Computed values

Calculations on HgZn(SCN)4 in I-4 with r²SCAN yield a formation energy per atom of 0.09 eV per atom.
With r²SCAN+rVV10, we obtain for BaMn2N2 in P-3m1 an average volume per atom of 14.5 Å3/atom.
Calculations on BaI2 in P4/nmm with vdW-DF-cx yield a formation energy per atom of -1.81 eV per atom. Experimentally, BaI2 (PbCl2 type, Pnma) has a formation enthalpy of -605 kJ/mol.
Calculations on Be3O4BBr in No. 5 with HSE06 yield a calculated E_g (direct) of 6.14 eV.
Calculations on TiZr in No. 187 with r²SCAN yield a cohesive energy E_c of 5.13 eV per atom.
With HSE06, we obtain for SnCsI3 in No. 166 a calculated VBM–CBM gap of 1.87 eV.
With r²SCAN, we obtain for PtLi in No. 221 an average volume per atom of 12.5 Å3/atom. In the lab, PtLi (P-6m2) shows a volume of 13.62 Å³/atom (diffraction).
With r²SCAN+U, we obtain for IrLiF4 in No. 18 an average volume per atom of 11.1 Å3/atom.
Calculations on Rb2NaGdCl6 in P4/mnc with r²SCAN+rVV10 (remark: the magnetic order is undecided) yield a net magnetization of 0.70 Bohr magnetons per atom.
Calculations on K3Se2 in No. 174 with HSE06 yield a formation energy per atom of -1.11 eV per atom.
Calculations on ZnMg3O4 in No. 221 with r²SCAN yield a net magnetization of 0.00 Bohr magnetons per atom.
With r²SCAN+U, we obtain for VAuF7 in No. 1 a net magnetization of 0.00 Bohr magnetons per atom.